1. NaMgSb (#216): PET-OMat-S (machine-learned potential) volume 28.5 Å³/atom; vs lab value: NaMgSb (P4/nmm): volume 27.57 Å³/atom (diffraction)
2. Ga2BSb3 (Imm2): r²SCAN volume 24.9 Å³/atom
3. LiCuIn₂Te₂Se₂ (#42): GGA-PBEsol volume 27.6 Å³/atom
4. PdSb2 (Pnnm), -2.4% uniaxial strain along [010]: optB86b-vdW volume 23.8 Å³/atom; vs lab value: unstrained PdSb2 (Pa-3): volume 22.45 Å³/atom (diffraction)
5. YIn₂GaN₄ (#25): DFT-LDA volume 14.5 Å³/atom
6. Mg₄SnSe₂Te₃ (#160): GGA-PBEsol volume 24.7 Å³/atom
7. Sc₆WO₁₂ (#148): SCAN+rVV10 volume 11.3 Å³/atom; vs lab value: volume 11.66 Å³/atom (diffraction)
8. PbGe₈C (#160): PET-OMAD-S (machine-learned potential) volume 22.0 Å³/atom
9. Al3P2As (P3m1), at 3 GPa: GGA-PBEsol volume 20.5 Å³/atom
10. Zn2MoO5 (C2), at 6 GPa: GGA-PBEsol volume 11.5 Å³/atom
11. ScPtNiZn (I-4m2): MACE-MPA-0 (machine-learned potential) volume 15.1 Å³/atom
12. HfAu₄Si (#65): HSE volume 17.8 Å³/atom
13. Cd5HgSe6 (P3m1): PET-MAD-S 1.6 (machine-learned potential) volume 29.0 Å³/atom
14. Mg3HgS4 (P-43m), -1.5% uniaxial strain along [001]: PET-OMAD-S (machine-learned potential) volume 23.1 Å³/atom
15. Sn₃Te (#123): MACE-MPA-0 (machine-learned potential) volume 30.5 Å³/atom
16. TiAl₃ (#69): HSEsol volume 15.4 Å³/atom
17. ZnScSe2 (R-3m): SCAN volume 20.5 Å³/atom
18. ScTa₅ (#189): r²SCAN volume 19.2 Å³/atom
19. CuAl₅O₈ (#216): HSE volume 9.2 Å³/atom
20. ZnInAsSe (#160), under biaxial strain of +0.5% in the (0001) plane: TM (remark: doubtful: the cell isn't fully relaxed) volume 25.6 Å³/atom
21. GeSi3 (P2/m), -0.5% biaxial strain in the (010) plane: PET-OMat-S (machine-learned potential) volume 21.0 Å³/atom
22. PtPd3 (Cmmm): DFT-LDA volume 14.3 Å³/atom
23. Y₂Se₃ (#166): optPBE-vdW volume 29.3 Å³/atom
24. CsCl-type CsI (Pm-3m), at 0.5 GPa: GGA-PBEsol volume 44.1 Å³/atom; vs lab value: CsI (Pm-3m) at ambient pressure: volume 47.62 Å³/atom (diffraction)